Computed values

La4PdO7 (C2/m), -1% uniaxial strain along [001]
functional: DFT (PBEsol)
cell volume per atom: 15.0 A^3/atom
observed: unstrained La4PdO7 (C2/m): volume = 15.51 Å³/atom (diffraction)

MgIn2Se2Te2 (C2, no. 5), -2.4% biaxial strain in the (001) plane
functional: HSE06 hybrid DFT
calculated energy gap: 1.80 eV

CrV2Te4 (Cm, no. 8)
functional: BEEF-vdW
mean density of states in a window of roughly ±0.2 eV centred on E_F: 0.657 states/eV per atom
spin polarisation near the Fermi level: 8.48 %
largest local magnetic moment (spin contribution): 2.923 μB

CaMgCu2P2 (P-3m1)
functional: HSE06 hybrid DFT
remark: doubtful: it includes the strain energy of another functional's geometry
ΔH_f: -0.72 eV per atom

Cd2SnSiAs4 (Fmm2, no. 42)
functional: DFT (PBEsol)
energy relative to the I-4 ordering: 40.96 meV per atom

Mg2Sc2S3Te2 (P-3m1, no. 164)
functional: r2SCAN+D3(BJ)
ΔH_f: -1.44 eV per atom

Sc5Ir6Al (Immm, no. 71)
functional: HSE06 hybrid DFT
cell volume per atom: 15.9 A^3/atom

KInP2S7 (C2), at 1 GPa
functional: r2SCAN meta-GGA
first-shell K bond distance (max.): 3.528 Å
relative volume change: -5.026 %

CsUAuTe3 (Cmcm, no. 63), +2.4% biaxial strain in the (010) plane
functional: DFT-LDA
mean density of states in a window of roughly ±0.4 eV centred on E_F: 1.180 states/eV per atom
spin polarisation near the Fermi level: 98.90 %
largest local magnetic moment (spin contribution): 2.021 μB
strain energy per atom: 7.291 meV per atom
mean in-plane normal stress in the tension-positive convention: 1.358 GPa

tetragonal barium molybdate
functional: HSE06 hybrid DFT
calculated energy gap: 5.71 eV
observed: optical gap = 4.47 eV (scheelite, powder, ball-milled 30 min at 850 rpm, crystallite size 27 nm, UV-Vis absorption)

Al2Ga2Se3Te3 (P2/m, no. 10)
functional: rev-vdW-DF2
mean density of states in a window of roughly ±0.2 eV centred on E_F: 0.269 states/eV per atom

W3MoGe2Si6 (Pm, no. 6)
functional: rSCAN
calculated energy gap: 0.00 eV